{"formula": "Cu2Ta2P3Cl3", "sg": "No. 38", "xc": "LDA", "remark": "doubtful: it includes the strain energy of another functional's geometry", "formation energy [eV per atom]": -0.5}
{"formula": "ordered Hf0.5Ti0.5O2", "sg": "No. 166", "xc": "r2SCAN", "formation energy [eV per atom]": -3.4, "experiment": "HfTiO4 (orthorhombic alpha-PbO2 type, disordered, Pbcn): formation enthalpy -2034 kJ/mol (powder, 298 K, oxide-melt solution calorimetry with tabulated oxide enthalpies)"}